compound & symmetry & case & theory & density of states within about 0.2 eV of the Fermi energy [states/eV per atom] & average electron speed at the Fermi level [10⁵ m/s] & spin polarization ratio near the Fermi energy [%] & maximum local spin moment [μB] & expt. \\
\hline
trinickel aluminide & P4/mmm, No. 123 & fixed Cu3Al cell & DFT-LDA & 0.988 & 2.199 & -48.51 & 0.240 & unstrained Ni3Al (cubic Cu3Au type (L1_2), Pm-3m): ordered moment = 0.075 μB (for Ni, magnetisation) \\